{"formula": "Sn2GeTe3", "sg": "P-3m1", "case": "+2.4% uniaxial strain along [1-100]", "xc": "DFT (LDA)", "volume [Å³ per atom]": 28.5}
{"formula": "zinc blende ZnSe", "xc": "rev-vdW-DF2", "hole mass (harmonic mean over directions) [m_e]": 0.211, "observed": "hole mass = 0.6 m_e (density-of-states)"}
{"formula": "GeSb₂S₄", "sg": "R3m", "case": "-1.5% (0001) biaxial strain", "xc": "DFT (LDA)", "volume [Å³ per atom]": 21.4}
{"formula": "GeSi₂O₆", "sg": "C2", "case": "-0.5% (001) biaxial strain", "xc": "DFT (r2SCAN)", "volume [Å³ per atom]": 12.8}
{"formula": "AlBNP", "sg": "P3m1", "xc": "DFT (LDA)", "formation energy [eV per atom]": -0.61}
{"formula": "W₃Mo₂CrN₆", "sg": "C2/m", "case": "+1.2% (001) biaxial strain", "xc": "r2SCAN+rVV10", "density of states within about 0.4 eV of the Fermi level [states/eV per atom]": 0.376, "spin polarisation near the Fermi level [%]": 8.02, "largest spin moment on one atom [μB]": 2.555}
{"formula": "SnS₂", "sg": "Fd3̄m", "xc": "PBE+D3(BJ)", "volume [Å³ per atom]": 23.1}
{"formula": "InGaN₂", "sg": "P3m1", "case": "+0.75% (0001) biaxial strain", "xc": "DFT (r2SCAN)", "lowest optical phonon at the zone centre (negative if imaginary) [cm⁻¹]": 111.3}
{"formula": "MnFeCo₃Ni₃", "sg": "P4mm", "xc": "AM05", "net magnetic moment [μB per atom]": 1.32}
{"formula": "InGaAl2As2Sb2", "sg": "Pm", "case": "+1.2% biaxial strain in the (001) plane", "xc": "DFT-PBE", "energy relative to the unstrained cell [meV/atom]": 2.549, "mean in-plane stress, positive in tension [GPa]": 1.207}
{"formula": "InGa₃O₆", "sg": "Cm", "xc": "DFT-PBEsol", "mean electron effective mass [electron masses]": 0.17}
{"formula": "ZrSi₇C₈", "sg": "P3m1", "xc": "HSE06@PBE", "calculated smallest direct gap [eV]": 1.423}
{"formula": "MnTe", "sg": "P6₃/mmc", "xc": "DFT-PBE", "largest spin moment on one atom [μB]": 3.648, "observed": "ordered moment = 5 μB (NiAs type, for Mn)"}
{"formula": "TlRbNiF₄", "sg": "I4mm", "xc": "DFT-PBEsol", "density [g/cm³]": 6.231, "mean distance to the nearest neighbour [Å]": 2.233, "lattice constant a [Å]": 4.058, "lattice constant c [Å]": 13.74, "mean distance from the Rb site to its 9 nearest neighbours [Å]": 2.880}
{"formula": "Mg₂GeZnO₄", "sg": "P4mm", "xc": "DFT-PBE", "density [g/cm³]": 4.349, "mean distance to the nearest neighbour [Å]": 2.102, "lattice constant a [Å]": 3.014, "lattice constant c [Å]": 10.53, "mean distance from the Ge site to its 6 nearest neighbours [Å]": 2.361}
{"formula": "rhombohedral BiFeO₃", "sg": "R3c", "case": "at 2 GPa", "xc": "MACE-MPA-0 (machine-learned potential)", "volume [Å³ per atom]": 12.9, "observed": "BiFeO3 (R3c) at ambient pressure: volume = 12.48 Å³/atom (diffraction)"}
{"formula": "SrNdV₂O₅", "sg": "P4/mmm", "xc": "r2SCAN+rVV10", "remark": "doubtful: it includes the strain energy of another functional's geometry", "formation energy [eV per atom]": -3.03}
{"formula": "Ag₂Sn₃", "sg": "P3̄m1", "case": "uniaxial [112̄0] strain of -3%", "xc": "DFT-PBE", "volume [Å³ per atom]": 25.2}
{"formula": "AlPO₄", "sg": "I4̄", "case": "-1% (001) biaxial strain", "xc": "HSE06@PBE", "calculated band gap [eV]": 7.72, "observed": "unstrained AlPO4 (phase not stated): optical gap = 8.1 eV"}
{"formula": "RuWCN", "sg": "Pmm2", "xc": "MS2", "net magnetic moment [μB per atom]": 0.10}
{"formula": "Ta₂TiC₃", "sg": "C2/m", "case": "-4.5% uniaxial deformation along [100], cell otherwise fixed", "xc": "CHGNet 0.3.0 (machine-learned potential)", "energy relative to the unstrained cell [meV/atom]": 32.27, "uniaxial stress, positive in tension [GPa]": -22.82}
{"formula": "PbCd5S2Se4", "sg": "Cm", "case": "-1.5% uniaxial strain along [010]", "xc": "DFT (r2SCAN)", "mean electron effective mass [electron masses]": 0.22}
{"formula": "FeCu₃Co₄Mn₄Ni₄", "sg": "I4mm", "case": "at 5 GPa", "xc": "DFT-PBE", "net magnetic moment [μB per atom]": 1.29}
{"formula": "InAsO₄", "sg": "P3₁21", "case": "+2.4% (0001) biaxial strain", "xc": "CHGNet 0.3.0+D3(BJ) (machine-learned potential)", "volume [Å³ per atom]": 14.4}
{"formula": "Nb₂CN", "sg": "P4/mmm", "case": "applied [001]–[110] shear of +3%", "xc": "DFT (r2SCAN)", "remark": "doubtful: the differences between the cells may be largely numerical noise or rounding", "density of states within about 0.2 eV of the Fermi level [states/eV per atom]": 0.434}
{"formula": "CdCuZnTe₃", "sg": "Imm2", "case": "uniaxial [010] strain of -0.5%", "xc": "PET-MAD-S 1.6 (machine-learned potential)", "energy relative to the unstrained cell [meV/atom]": 0.090, "uniaxial stress, positive in tension [GPa]": -0.195}
{"formula": "Al₄TeSeS₂", "sg": "Pm", "xc": "PBEsol+SOC", "calculated band gap [eV]": 1.52}
{"formula": "Cu₃SbTe₄", "sg": "Pm3̄m", "xc": "DFT-PBEsol", "lowest optical phonon at the zone centre (negative if imaginary) [cm⁻¹]": 30.23}
{"formula": "Mo₂S₃Se", "case": "ultrathin sheet, ε = +1.5% along the shortest lattice translation, zero transverse strain", "xc": "DFT (r2SCAN)", "mean electron effective mass [electron masses]": 0.43}
{"formula": "hcp Y", "sg": "P63/mmc", "case": "-1.5% uniaxial strain along [11-20]", "xc": "DFT (r2SCAN)", "volume [Å³ per atom]": 33.3, "observed": "unstrained Y (P63/mmc): volume = 33.01 Å³/atom (diffraction)"}
{"formula": "W₄SSe₇", "sg": "P3m1", "case": "+2% (0001) biaxial strain", "xc": "HSE06@PBE", "calculated band gap [eV]": 1.05}
{"formula": "Al₅P₄Sb", "sg": "I4̄", "xc": "MACE-MPA-0 (machine-learned potential)", "bulk modulus [GPa]": 88}